## intermetallic TbFe₆Sn₄ (01-12) (space group #166)
r2SCAN results
work function φ: 4.5 eV

## potassium gold phosphide (K$_{2}$AuP) (space group Cmcm)
r2SCAN results
atomic volume: 28 A^3/atom
experimental value: volume = 27.90 Å³/atom (diffraction)

## hafnium tungsten rhenium nitride (HfWRe$_{2}$N$_{6}$) (space group C222$_{1}$)
r2SCAN results
max. principal κ$_{L}$ (300 K, BTE, r2SCAN): 48.24 W/m-K

## Sn$_{2}$PtNiTiHf (space group P3m1), temperature: 300
Boltzmann equation in PET-MAD, on a structure that the potential relaxed and DFT didn't results
average lattice thermal conductivity at 300 K from the Boltzmann transport equation with a machine-learned potential: 7.14 W/m-K
highest principal lattice thermal conductivity at 300 K from the Peierls–Boltzmann equation with a machine-learned force field: 8.14 W/m-K
lattice contribution to the thermal conductivity at 300 K, minimized over direction (Boltzmann equation, ML interatomic potential): 5.15 W/m-K
max/min LTC anisotropy at 300 K (MLIP-BTE): 1.58
mean phonon thermal conductivity κ$_{ph}$ at 300 K for isotopically pure material (Boltzmann transport, machine-learned force field): 7.26 W/m-K
phonon ⟨Γ/ω⟩ at 300 K (MLIP, BTE): 0.58 %

## SnAu$_{3}$KSi$_{2}$Te$_{6}$ (space group P312)
r²SCAN+rVV10 results
atomic volume: 31 A^3/atom

## bismuth scandium oxide (BiScO$_{4}$) (space group I$\bar{4}$m2)
HSE06 results
calculated E$_{g}$ (direct): 3.16 eV
crystallographic density D$_{x}$: 6.07 g/cm3
formation energy with respect to competing phases: 87 meV/atom

## HgS (space group C2/c)
r2SCAN results
net magnetic moment μ: 0.0 μB per atom

## ordered Mg$_{0.5}$Zn$_{0.5}$O (space group Pmc2$_{1}$)
r2SCAN results
crystallographic density D$_{x}$: 4.28 g/cm3
formation energy with respect to competing phases: 51 meV/atom
atomization energy per atom: 4.47 eV atom⁻¹

## Ti2WRe5 (space group R-3m), (11-20) surface
r2SCAN results
work function φ: 4.9 eV

## BiFeO3 (space group Pna21)
r²SCAN+U results
max. atomic moment: 3.76 μB
net magnetization: 0.00 T
energy of the lowest non-ferromagnetic order relative to the ferromagnetic state: -154.9 meV per magnetic atom
experimental value: BiFeO3 (R3c): saturation magnetisation = 0.0013 T (298 K, approximate, epitaxial film of an antiferromagnet); BiFeO3 (R3c): ordered moment = 3.9 μB (for Fe, give or take 0.2, including the spin that spreads onto neighbouring oxygen, at 5 K, by inelastic neutron scattering, on a single crystal)

## W$_{4}$Nb$_{3}$ZrMgLi$_{3}$O$_{24}$ (space group R3)
HSE06 results
calculated electronic band gap: 4.5 eV

## TaV$_{2}$O$_{10}$P (space group P4/n), temperature: 300, mass of: Ta, mass: 92.9
Boltzmann equation in r²SCAN+U, with Ta's mass set to 92.9 results
r2SCAN+U Boltzmann-transport lattice thermal conductivity κ$_{lat}$ at 300 K, averaged over x, y and z, with the mass of one element artificially changed: 4.49 W/m-K
lattice thermal conductivity along the most conductive direction at 300 K from the Boltzmann transport equation (r2SCAN+U, atomic mass of one element changed): 5.72 W/m-K
smallest principal value of the lattice thermal conductivity tensor at 300 K from the Boltzmann transport equation with r²SCAN+U and a modified mass for one element: 2.01 W/m-K
max/min anisotropy of κ$_{lat}$ at 300 K from the r2SCAN+U phonon BTE with mass substitution on one element: 2.84
r2SCAN+U BTE mean phonon thermal conductivity κ$_{ph}$ at 300 K with no isotope disorder and the mass of one element substituted: 4.50 W/m-K
r2SCAN+U BTE mode-averaged phonon linewidth normalized by frequency at 300 K with mass substitution on one element: 2.65 %

## bismuth oxide (BiO$_{2}$) (space group Fm$\bar{3}$m)
r2SCAN results
root-mean-square band velocity at E$_{F}$: 3.04 10⁵ m/s
plasma frequency ω$_{p}$ along a: 3.49 eV
plasma frequency along the b axis: 3.49 eV
unscreened plasma frequency along c: 3.49 eV

## molybdenum oxide (MoO$_{3}$) (space group R3), temperature: 900, bands: hse06, carriers: electrons, doping: 19
r²SCAN's bands fitted to HSE06's (with spin-orbit coupling) results
E$_{g}$ of the adopted band structure in HSE06 with spin-orbit interaction: 3.36 eV

## bismuth scandium selenide (BiSc$_{3}$Se$_{6}$) (space group C2/m)
HSE06 results
remark: with spin-orbit coupling
formation energy with respect to competing phases: 33 meV/atom

## YBi3Mn4O14 (space group R32)
r²SCAN+U results
atomic volume: 12 A^3/atom